Calculated properties

* B1 KI, 3 GPa: DFT (r2SCAN) cell parameter a 6.723 angstrom, ρ 3.629 g/cm³, average nearest-neighbor distance ⟨d$_{NN}$⟩ 3.361 angstrom, minimum first-shell coordination distance d$_{min}$ of K 3.361 angstrom, largest K–ligand distance in the first coordination shell 3.361 angstrom, volume change -14.92 % [experiment: KI (Fm-3m) at ambient pressure: density = 3.1 g/cm³ (initial density of shock specimen); KI (NaCl structure, Fm-3m) at ambient pressure: a = 7.052 Å (x-ray diffraction)]
* MoO$_3$, nanosheet, -0.5% in-plane uniaxial strain perpendicular to the shortest lattice vector: DFT (PBE) cell parameter a 3.682 angstrom, cell parameter along the b axis 3.910 angstrom, average nearest-neighbor distance ⟨d$_{NN}$⟩ 1.767 angstrom, separation of the outermost nuclei along the surface normal 6.396 angstrom, minimum first-shell coordination distance d$_{min}$ of Mo 1.680 angstrom, largest Mo–ligand distance in the first coordination shell 2.173 angstrom
* Li2DyCo (space group P-43m, #215): DFT (PBE) cell parameter a 6.525 angstrom
* hexagonal BaPbV$_2$Se$_6$ (space group #187), 6 GPa: DFT (PBE) cell parameter a 6.780 angstrom, lattice parameter c 5.540 angstrom, ρ 6.930 g/cm³, average nearest-neighbor distance ⟨d$_{NN}$⟩ 2.646 angstrom, minimum first-shell coordination distance d$_{min}$ of V 2.466 angstrom, largest V–ligand distance in the first coordination shell 2.485 angstrom
* stannite Cu$_2$CdSnSe$_4$ (space group #121), +1% (001) biaxial strain: DFT (PBEsol) cell parameter a 5.860 angstrom, lattice parameter c 11.24 angstrom, ρ 5.799 g/cm³, average nearest-neighbor distance ⟨d$_{NN}$⟩ 2.453 angstrom, minimum first-shell coordination distance d$_{min}$ of Sn 2.592 angstrom, largest Sn–ligand distance in the first coordination shell 2.592 angstrom [experiment: unstrained Cu2CdSnSe4 (I-42m): a = 5.825, c = 11.389 Å (295 K, powder XRD); unstrained Cu2CdSnSe4 (tetragonal, I-42m): density = 5.78 g/cm³ (calculated from lattice parameters, X-ray)]
* orthorhombic CdAl$_2$O$_4$ (space group #63): DFT (PBEsol) cell parameter a 2.884 angstrom, cell parameter along the b axis 9.511 angstrom, lattice parameter c 9.722 angstrom, ρ 5.739 g/cm³, average nearest-neighbor distance ⟨d$_{NN}$⟩ 1.954 angstrom, minimum nearest-neighbour distance for Cd 2.238 angstrom
* orthorhombic In$_4$PSb$_3$ (space group #25): DFT (r2SCAN) cell parameter a 4.518 angstrom, cell parameter along the b axis 9.068 angstrom, lattice parameter c 6.378 angstrom, ρ 5.437 g/cm³, average nearest-neighbor distance ⟨d$_{NN}$⟩ 2.705 angstrom
* monoclinic ScTaO$_4$ (space group #4): DFT (PBE) cell parameter a 5.058 angstrom, cell parameter along the b axis 5.096 angstrom, lattice parameter c 5.277 angstrom, ρ 7.181 g/cm³, average nearest-neighbor distance ⟨d$_{NN}$⟩ 2.027 angstrom, interaxial angle β in the conventional cell 99.69 °
* CoAgCu (space group Imm2), at 3 GPa: DFT (PBEsol) cell parameter a 2.612 angstrom, cell parameter along the b axis 3.568 angstrom, lattice parameter c 8.161 angstrom, ρ 10.06 g/cm³, average nearest-neighbor distance ⟨d$_{NN}$⟩ 2.546 angstrom, minimum first-shell coordination distance d$_{min}$ of Cu 2.512 angstrom
* orthorhombic W$_2$Mo (space group #67): DFT (r2SCAN) cell parameter a 3.168 angstrom, cell parameter along the b axis 4.492 angstrom, lattice parameter c 13.39 angstrom, ρ 16.16 g/cm³, average nearest-neighbor distance ⟨d$_{NN}$⟩ 2.734 angstrom, minimum first-shell coordination distance d$_{min}$ of W 2.734 angstrom
* tetragonal Ba$_2$TiPbO$_6$ (space group #123): DFT (r2SCAN) cell parameter a 5.841 angstrom, lattice parameter c 4.169 angstrom, ρ 7.305 g/cm³, average nearest-neighbor distance ⟨d$_{NN}$⟩ 2.189 angstrom
* TiTaRuAl (space group F-43m), at 2 GPa: DFT (PBE) cell parameter a 6.312 angstrom, ρ 9.428 g/cm³, average nearest-neighbor distance ⟨d$_{NN}$⟩ 2.733 angstrom, Al-site bond length averaged over the 8 nearest neighbours 2.733 angstrom
* orthorhombic GaAl$_3$As$_4$ (space group #38), uniaxial [100] strain of +1.5%: DFT (PBEsol) cell parameter a 4.074 angstrom, cell parameter along the b axis 8.020 angstrom, lattice parameter c 11.25 angstrom, ρ 4.070 g/cm³, average nearest-neighbor distance ⟨d$_{NN}$⟩ 2.456 angstrom, minimum first-shell coordination distance d$_{min}$ of Ga 2.458 angstrom
* rhombohedral Zr$_3$Ta$_5$C$_8$ (space group #166), uniaxial [0001] strain of +0.8%: DFT (PBEsol) cell parameter a 3.187 angstrom, lattice parameter c 63.32 angstrom, ρ 11.40 g/cm³, average nearest-neighbor distance ⟨d$_{NN}$⟩ 2.247 angstrom, minimum first-shell coordination distance d$_{min}$ of Ta 2.228 angstrom, largest Ta–ligand distance in the first coordination shell 2.240 angstrom
* WMoTe4 (space group P-6m2), -1.5% biaxial strain in the (0001) plane: rev-vdW-DF2 cell parameter a 3.496 angstrom, lattice parameter c 14.21 angstrom, ρ 8.720 g/cm³, average nearest-neighbor distance ⟨d$_{NN}$⟩ 2.732 angstrom, minimum first-shell coordination distance d$_{min}$ of Mo 2.729 angstrom, largest Mo–ligand distance in the first coordination shell 2.729 angstrom
* MnOsAl4 (space group P4/mmm): DFT (PBE) cell parameter a 4.332 angstrom, lattice parameter c 5.407 angstrom